First-principles data

With r2SCAN+rVV10, we obtain for BeCdS₂ [Pca2₁, no. 29] a net spin moment of 0.00 μ_B/atom.

Calculations on the (10-1) surface of Pb₂BF₇ [P-1, no. 2] with r2SCAN+rVV10 (remark: perhaps lowered by a distortion) yield a surface energy per unit area of 0.29 J/m2.

Calculations on Al₂Cu₂Si₅Se₆S₄ [C2, no. 5] with r2SCAN+rVV10 yield an atomic volume of 23.2 A^3/atom.

Calculations on Cs2Ni2C6O15 [P-31c] with r2SCAN+U yield a net spin moment of 0.00 μ_B/atom.

With DFT-r2SCAN, we obtain for SnAg₄YSb₂Te₈ [C2/m, no. 12] a calculated band-gap energy of 0.00 eV.

Calculations on AlAgSi₃O₈ [P-1, no. 2] with DFT-HSE06 yield a ΔHf of -2.65 eV atom⁻¹.

With r2SCAN+rVV10, we obtain for ZrCs₆TeF₈ [Fm-3m, no. 225] a ρ of 4.61 g/cm3, a signed distance to the hull of all other phases (positive above) of 26 meV atom⁻¹ and an atomization energy per atom of 4.32 eV atom⁻¹.

Calculations on Nb₃Si₂Se₄S₂F₆ [P3, no. 143] (scheme: MBD-FI, parts: layers) with HSE06+TS yield an exfoliation energy from HSE06 with the Tkatchenko–Scheffler correction of 12.9 meV Å⁻².

Calculations on WNb₁₁B₁₂ [Amm2, no. 38] with DFT-r2SCAN yield a ΔHf of -0.82 eV atom⁻¹.

Calculations on Ta₂₆C₂₇ [R-3m, no. 166] with DFT-r2SCAN yield a bulk modulus K of 326 GPa.

Calculations on Sr6Nb2O11 [P1] with r2SCAN+rVV10 yield an atomic volume of 15.2 A^3/atom.

Calculations on BiCa₂SbO₆ [R3, no. 146] with derived from HSE06, and from the study of self-trapping (r2SCAN, with the carrier's self-interaction removed), with any spin-orbit correction yield a calculated Eg (incl. any SOC shift) − STH level depth of 1.93 eV.

With r2SCAN+U+rVV10, we obtain for Re₄MnNi₄As₂TeO₂₈ [P312, no. 149] a bulk modulus K of 67 GPa.

With r2SCAN+rVV10, we obtain for NaMo3Si6N12 [P-62m] a shear modulus G of 56 GPa and an elastic modulus of 145 GPa.

With DFT-r2SCAN, we obtain for Zr₃Sc₂C₂O₄ [P-3m1, no. 164] an atomic volume of 12.0 A^3/atom.

With DFT-r2SCAN, we obtain for AuTaTi₂C₂ [P6₃/mmc, no. 194] a bulk modulus K of 207 GPa.

With DFT-r2SCAN, we obtain for GeS [P213] a ρ of 3.75 g/cm3 and an atomization energy per atom of 3.64 eV atom⁻¹. In experiments on GeS (Pnma), the cohesive energy is 715 kJ/mol (heats of formation). In experiments on GeS (amorphous), the density is 3.31 g/cm³ (red-brown form, specific gravity).

Calculations on VBO₄ [P2₁/c, no. 14] with DFT-r2SCAN yield a ρ of 2.32 g/cm3, a signed distance to the hull of all other phases (positive above) of 24 meV atom⁻¹ and an atomization energy per atom of 6.19 eV atom⁻¹.

With DFT-r2SCAN, we obtain for the (10-10) surface of Tm₂BaO₄ [P-6, no. 174] a surface energy per unit area of 0.98 J/m2.

With DFT-r2SCAN, we obtain for Zr24N31 [Pm] a bulk modulus K of 204 GPa.

With DFT-PBEsol, we obtain for GaIr₄Ge₃ [Pm, no. 6] a shear modulus G of 59 GPa and an elastic modulus of 159 GPa.

Calculations on silver subfluoride (Ag2F) [P-3m1] with DFT-r2SCAN yield a net spin moment of 0.00 μ_B/atom.

With DFT-r2SCAN, we obtain for the (111) surface of Al₂PtNi [Fm-3m, no. 225] (spin-restricted) an E_vac − EF of 4.43 eV.

Calculations on the (01-18) surface of NaHfTi2N4 [R3m] with DFT-r2SCAN yield a surface energy per unit area of 1.12 J/m2.

With r2SCAN+U, we obtain for MoP₂O₆ [C2/c, no. 15] a ρ of 3.24 g/cm3 and a signed distance to the hull of all other phases (positive above) of 148 meV atom⁻¹.

Calculations on Sn₂Nb [I4/mcm, no. 140] with DFT-r2SCAN yield an atomic volume of 22.5 A^3/atom. As measured, Sn2Nb (Fddd) has a volume of 22.12 Å³/atom (diffraction).

With DFT-r2SCAN, we obtain for a neutral N vacancy in ZrSc₃MgN₅ [Cm, no. 8] (N-rich conditions) a formation enthalpy of 3.39 eV.

With DFT-r2SCAN, we obtain for SrC₂ [P3₁21, no. 152] an atomic volume of 19.2 A^3/atom. In the lab, SrC2 (I4/mmm) shows a volume of 19.09 Å³/atom (diffraction).

Calculations on CoRb₂Te₃O₁₂ [Pmna, no. 53] with r2SCAN+U yield a net spin moment of 0.00 μ_B/atom.

Calculations on Ga₉Na₇S₁₆ [P1, no. 1] (start: r²SCAN) with G0W0 from r2SCAN yield a lowest direct Eg^QP (G0W0 from r2SCAN) of 4.34 eV and a smallest vertical gap minus band gap by single-shot GW on r2SCAN orbitals of 0.59 eV.

With DFT-r2SCAN, we obtain for the (11-2) surface of AlZrF7 [P21/c] an ionisation energy of 9.24 eV.

Calculations on HgAu₂O₄C [P1, no. 1] with r2SCAN+rVV10 yield a ΔHf of -0.55 eV atom⁻¹.